## Cs3 H5 Pd1 in P4/mbm
DFT-r2SCAN results
formation energy: -0.3 eV/atom

## Cs2TaOF5 in I4mm
r²SCAN+rVV10 results
magnetic moment: 0.0 μB/atom

## LiHS in Fdd2
DFT-HSE06 results
calculated least direct gap: 4.97 eV

## Pt2 Ti1 in I4/mmm
DFT-r2SCAN results
density: 15.57 g/cm³
energy above competing phases: 87 meV/atom
cohesive energy: 6.25 eV/atom
states at Fermi level: 0.63 per eV per atom

## BaMg2Ag2 in I4/mmm
DFT-PBE results
bulk modulus: 35 GPa

## Ba5Ta4S15 in R-3m
HSEsol results
magnetic moment: 0.0 μB/atom

## Ag1 Cd1 Lu1 Te3 in R3m
r²SCAN+rVV10 results
formation energy: -0.8 eV/atom

## Fe3 O4 in P4₁
r²SCAN+U results
density: 5.11 g/cm³
measured: Fe3 O4 (magnetite, Fd-3m): density 5.2 g/cm³ (synthetic)

## Ni1 Se4 V2 in C2/m, double counting: fixed, kelvin: 600
PBEsol+DMFT at 600 K with a fixed double counting, paramagnetic results
paramagnet's gap by DMFT: 0.0 eV
mass enhancement by DMFT: 2.8
electronic heat capacity coefficient γ by DMFT, per formula unit: 53.9 mJ/(mol K²)
paramagnet's largest lasting local moment along one axis by DMFT: 1.5 μB
largest instantaneous local moment along one axis by DMFT: 2.29 μB

## Pd1 Y1 Zn2 in Cmcm
DFT-r2SCAN results
magnetic moment: 0.0 μB/atom

## double perovskite Ba₂MnMoO₆
r²SCAN+U+rVV10 results
density: 6.35 g/cm³
energy above competing phases: -40 meV/atom

## Ag1 Cl6 Se2 in P-1
r²SCAN+rVV10 results
formation energy: -0.4 eV/atom

## As2 Cs1 Na1 O6 in P1
DFT-HSE06 results
calculated least direct gap: 5.40 eV

## EuBeTaO5 in C2/c
DFT-r2SCAN results
volume: 12 Å³/atom

## Cd1 Co1 F6 Tl2 in P4/mmm
r²SCAN+U results
largest atomic moment: 2.63 μB
magnetisation: 0.00 T
lead of parallel spins over the best other order: -13 meV per magnetic atom

## Cs8Se3 in Pm-3m
r²SCAN+rVV10 results
formation energy: -1.0 eV/atom

## Cr1 Na1 S6 Sn2 in P-31m
r²SCAN+rVV10 results
largest atomic moment: 2.72 μB
magnetisation: 0.00 T
lead of parallel spins over the best other order: -30.2 meV per magnetic atom

## Ba2LaTaO6 in R-3
DFT-HSE06 results
formation energy: -3.2 eV/atom

## Ag1 Co1 F3 in R-3
r²SCAN+U results
volume: 14 Å³/atom

## Cs1 Fe1 O2 in Cc
PBE+U results
volume: 19 Å³/atom

## Ag1 Cs2 I6 Sb1 in Fm-3m
DFT-r2SCAN results
volume: 44 Å³/atom

## Mo3Be in Pm-3n
DFT-r2SCAN results
density: 8.79 g/cm³
energy above competing phases: 126 meV/atom
cohesive energy: 5.17 eV/atom
states at Fermi level: 0.75 per eV per atom
measured: density 8.425 g/cm³ (X-ray density)

## Ni3 S2 Sb1 Sn1 in R-3m, NM calculation
r²SCAN+rVV10 results
formation energy: -0.4 eV/atom

## Cr9 K2 Pd1 S16 in P-1
DFT-r2SCAN results
formation energy: -1.1 eV/atom

## Ba3 Mn2 O8 in R-3m
DFT-r2SCAN results
density: 5.34 g/cm³
energy above competing phases: -63 meV/atom
cohesive energy: 5.28 eV/atom
measured: density 5.25 g/cm³

## Ni8 Ta1 in I4/mmm
DFT-r2SCAN results
shear modulus: 95 GPa
Young's modulus: 251 GPa

## N6 Sr1 in I422
QSGW with the vertex results
band gap by QSGW with the vertex: 7.62 eV
least direct gap by QSGW with the vertex: 7.62 eV

## As2 O4 Zn1 in P4₂/mbc
DFT-r2SCAN results
volume: 14 Å³/atom
measured: As2 O4 Zn1 (P21/c): volume 14.33 Å³/atom (diffraction)

## C1 Cr2 Si2 Y1 in P4/mmm, NM calculation
DFT-r2SCAN results
shear modulus: 112 GPa
Young's modulus: 279 GPa

## Pb2ZnF6 in Fm-3m
DFT-r2SCAN results
formation energy: -2.4 eV/atom

## C2 Cl2 Th1 in Pmmn
DFT-HSE06 results
calculated least direct gap: 3.33 eV

## Ag1 F3 Ni1 in Cmcm
r²SCAN+U results
magnetic moment: 0.0 μB/atom